Computed values

Q: What does PBEsol give for GaTaO4 in C2/m, monoclinic (remark: doubtful)?
A: The effective mass of electrons is 1.49 m_0.

Q: What does r²SCAN give for TiW2 in Fd-3m, cubic?
A: The dimensionless electron–phonon coupling λel-ph is 0.211 and the electron mean free path at room temperature is 16.97 nm.

Task: estimate the PBEsol result for Ag2AuTlTiO4 in P-42m, tetragonal (remark: doubtful: the gap is so narrow that the bands may be inverted).
Answer: hole effective mass mh* harmonically averaged over directions 1.147 m_0

Q: What does rev-vdW-DF2 give for BTe in R-3m?
A: The mean atomic volume is 21 Å³/atom.

Q: What does r2SCAN+D3(BJ)-ATM give for Pt2CuIn in Fm-3m?
A: The calculated VBM–CBM gap is 0.0 eV.

Task: estimate the r2SCAN+D4 result for InAl2P2As in I-4m2, tetragonal (-1.5% biaxial strain in the (110) plane).
Answer: mean atomic volume 22 Å³/atom

Task: estimate the LDA result for ordered Ge0.25Si0.75 in I-42d, tetragonal (+3% uniaxial strain along [100]).
Answer: mean atomic volume 21 Å³/atom

Task: estimate the HISS result for Mg3Zr4Al in P4/mmm, tetragonal.
Answer: calculated VBM–CBM gap 0.0 eV

Task: estimate the r2SCAN+SOC result for YNbS4 in P2/c, monoclinic.
Answer: enthalpy of formation -1.6 eV/atom

Q: What does r²SCAN give for Li2In in I4/mmm (on the lattice of Mg2In) (remark: doubtful)?
A: The Fermi-surface average of vF is 9.513 10⁵ m/s.

Q: What does r²SCAN give for K3Sr3P2Sb in P-62m?
A: The enthalpy of formation is -0.7 eV/atom.

Task: estimate the PET-OMat-S (machine-learned potential) result for zircon-type YVO4.
Answer: mean atomic volume 14 Å³/atom
As measured, it has a volume of 13.28 Å³/atom (diffraction).

Q: What does HSE06 give for MgNb2Ru3 in P4/mmm, tetragonal?
A: The stiffness matrix element C44 is 95.63 GPa, the polycrystalline Poisson's ratio ν (Hill average) is 0.248, the polycrystalline P-wave velocity is 6.060 km/s, the transverse wave speed cT in a polycrystalline solid is 3.508 km/s and the Debye temperature from elastic constants is 465.0 K.

Q: What does r²SCAN give for thortveitite-type Lu2Si2O7?
A: The Lu–neighbour distance averaged over the 6 closest atoms is 2.225 Å.

Task: estimate the LDA result for Zn3Al in P-6m2, hexagonal.
Answer: mean atomic volume 14 Å³/atom

Q: What does r²SCAN give for NaPtPO4 in I4/mcm, tetragonal?
A: The direction-averaged optical dielectric constant is 3.107, the n_avg (long-wavelength limit, mean over directions) is 1.763 and the birefringence (ne − no) is 0.508.